Computed values

compound & space group & system & measured & method & remark & result \\
\hline
zinc-blende CdS & F-43m & -0.75% biaxial strain in the (111) plane & unstrained CdS (hawleyite, F-43m): refractive index 2.5 (at 589 nm); unstrained CdS (zincblende, F-43m): electronic permittivity 5.27 & PBEsol & doubtful & mean electronic relative permittivity 6.465; long-wavelength refractive index (mean over directions) 2.543 \\
Al4AsPSb2 & Pm & at 3 GPa & - & PBE & doubtful & mean electronic relative permittivity 10.51; long-wavelength refractive index (mean over directions) 3.242 \\
alpha-PbF$_2$ & - & - & refractive index 1.847 (9-coordinated Pb, at 589 nm, mean over crystal directions if anisotropic); PbF2 (phase not stated): electronic permittivity 3.08 & PBEsol & - & mean electronic relative permittivity 3.705; long-wavelength refractive index (mean over directions) 1.925 \\
TlNaTiF$_6$ & F$\bar{4}$3m & - & - & PBEsol & - & mean electronic relative permittivity 2.458 \\
Al$_2$PCl$_2$Br & P2/m & +4.5% shear deformation between [001] and [010] & - & PBE+D3(BJ) & - & mean electronic relative permittivity 3.861 \\
GeTiO$_4$ & F$\bar{4}$3m & -4.5% biaxial strain parallel to (001) & - & PBE & - & mean electronic relative permittivity 2.657; long-wavelength refractive index (mean over directions) 1.630; birefringence (extraordinary less ordinary index) 0.074 \\
TlCl & Fm$\bar{3}$m & +2.25% shear deformation between [110] and [001] & unstrained TlCl (Pm-3m): electronic permittivity 4.76 (293 K) & PBE & - & mean electronic relative permittivity 4.082; lowest optical phonon at the zone centre (negative if imaginary) 62.29 cm⁻¹ \\
AlGaN$_2$ & P3m1 & - & Al0.5Ga0.5N (alloy, P63mc): electronic permittivity 4.4 (film, in the basal plane, infrared ellipsometry) & AM05 & - & mean electronic relative permittivity 5.175; long-wavelength refractive index (mean over directions) 2.275; birefringence (extraordinary less ordinary index) 0.042 \\